Computed values

Crystal & Space group & System & Theory & Remark & B_0 [GPa] & experimental value \\
\hline
BiF3 (bismuth fluoride) & Pm-3m, no. 221 & - & DFT-PBE & - & 63 & - \\
CIn2S & R3m, no. 160 & - & vdW-DF2 & - & 47 & - \\
YPb3 & Pm-3m & - & DFT-PBE & - & 49 & - \\
La2PtAgGe2 (lanthanum platinum silver germanide) & P-6m2, no. 187 & - & PET-OMAD-S (machine-learned potential) & - & 79 & - \\
Ir & - & - & MEAM (force field) & - & 372 & bulk modulus 360 GPa (fcc) \\
AlSb (aluminum antimonide) & - & at the lattice parameters of GaSb & MACE-MPA-0 (machine-learned potential) & - & 54 & unstrained AlSb (F-43m): bulk modulus 58.2 GPa \\
ordered W0.5Mo0.5Ni3 & P-6m2, no. 187 & - & MACE-MPA-0 (machine-learned potential) & - & 210 & - \\
Be5Hf & P6/mmm & - & DFT-PBE & - & 132 & - \\
ordered In0.5Ga0.25Al0.25As & Pmm2, no. 25 & at the lattice parameters of In2GaAlSb4 & PET-MAD-S 1.6+D3(BJ) (machine-learned potential) & - & 22 & - \\
Ta3WC4 (tantalum tungsten carbide) & Pm-3m, no. 221 & - & DFT-PBE & - & 338 & - \\
CoGeMgO4 & Imma, no. 74 & - & DFT-PBEsol & - & 169 & - \\
Zn2Mn2N (zinc manganese nitride) & Cmmm, no. 65 & - & PET-OMat-S (machine-learned potential) & doubtful: it relaxed to a cell whose proportions differ from the given one's by over 8% & 91 & - \\
intermetallic TiWAl6 & P4/mmm, no. 123 & - & DFT-PBE & - & 125 & - \\
CdHgZnTe3 (cadmium mercury zinc telluride) & P3m1, no. 156 & - & Stillinger-Weber (force field) & - & 46 & - \\
Co & Fm-3m, no. 225 & - & DFT-PBE & doubtful & 210 & bulk modulus 187 GPa (fcc) \\
ScTiN2 (scandium titanium nitride) & P4/mmm, no. 123 & - & DFT-PBEsol & - & 254 & - \\